- stannite-type Cu₂HgSe₄Sn, -2% biaxial strain in the (001) plane: PBEsol volume 24.0 Å³ per atom; vs lab value: unstrained Cu2HgSe4Sn (I-42m): volume 24.25 Å³/atom (diffraction)
- monoclinic Hf₄S₅Se₂Te (Cm): optB88-vdW formation energy -1.64 eV per atom
- tetragonal AlIrLiNb (P4₂22): SCAN density of states within about 0.4 eV of the Fermi level 0.453 states/eV per atom
- Cs4Li3AgTi2Te8 (C2), +1% biaxial strain in the (001) plane: PBEsol electron effective mass 1.87 electron masses
- monoclinic MnO₈Rh₂S (P2/m): OFR2 magnetic moment 0.25 μB per atom
- orthorhombic AlAsPTl (Pmm2): MACE-MPA-0 (machine-learned potential) bulk modulus 64 GPa
- cubic CoTi (Pm3̄m), -2.4% uniaxial strain along [111]: WC density of states within about 0.2 eV of the Fermi level 1.159 states/eV per atom, mean Fermi velocity 3.204 10⁵ m/s, spin polarisation near the Fermi level 8.37 %, energy relative to the unstrained cell -5.163 meV/atom, uniaxial stress, positive in tension -4.681 GPa
- rhombohedral LaO₃Y (R3̄), at 9 GPa: HSE06 lattice constant a 5.894 Å, lattice constant c 14.84 Å, density 6.154 g/cm³, mean distance to the nearest neighbour 2.229 Å, shortest distance from O to its first shell of neighbours 2.206 Å, longest distance from O to its first shell of neighbours 2.471 Å
- TaW2Se4Te2 (P3m1): rVV10 volume 23.9 Å³ per atom
- tetragonal CoGeRh₂ (I4/mmm), on the lattice of Rh2CoPb: AM05 density of states within about 0.2 eV of the Fermi level 1.233 states/eV per atom, mean Fermi velocity 2.300 10⁵ m/s, spin polarisation near the Fermi level -57.09 %, largest spin moment on one atom 1.862 μB
- orthorhombic Au₄Mg₃ (Immm): HSE06 formation energy -0.53 eV per atom
- rhombohedral Ga₄IrRu₃ (R3̄m): PBEsol volume 13.5 Å³ per atom
- CoCu (Pmma), at 20 GPa: PBEsol magnetic moment 0.79 μB per atom
- tetragonal CuFeGa₂Ir₂Ti₂ (P4̄m2), -1% biaxial strain in the (001) plane: r2SCAN calculated band gap 0.00 eV
- rhombohedral AuBiSn (R3̄m): rev-vdW-DF2 formation energy 0.01 eV per atom
- monoclinic SeTeZr (C2/m): r2SCAN+rVV10 bulk modulus 28 GPa
- C7H4Cl2O (P21), +3% biaxial strain in the (001) plane, other dimensions held: r2SCAN+D3(BJ) (remark: doubtful) hole mass (harmonic mean over directions) 3.079 m_e
- tetragonal Al₃Co₄Ni (P4mm): EAM (force field) (remark: doubtful: it relaxed to a cell whose proportions differ from the given one's by over 8%; without LO-TO splitting) highest zone-center phonon 403 cm⁻¹
- Sb4TeSe3I4 (P3m1): LDA formation energy -0.45 eV per atom
- rhombohedral C₈Ge₃Si₃ (R3m): r2SCAN formation energy 0.28 eV per atom
- hexagonal Sn₂Ta (P6₄22): PBEsol density of states within about 0.2 eV of the Fermi level 0.504 states/eV per atom, shear modulus (Hill average) 75.25 GPa, Young's modulus (Hill average) 189.0 GPa, energy relative to the Fddd structure 100.6 meV/atom, Poisson's ratio (Hill average) 0.256, longitudinal speed of sound in a polycrystal 4.473 km/s
- SmAgO3 (Pm-3m): PBEsol volume 12.7 Å³ per atom
- tetragonal BaPdSr₃ (I4mm): HSE06 formation energy -0.34 eV per atom
- monoclinic C₅Ge₄Si (Cm), +1% uniaxial strain along [010]: r2SCAN energy relative to the unstrained cell 0.686 meV/atom, uniaxial stress, positive in tension 2.029 GPa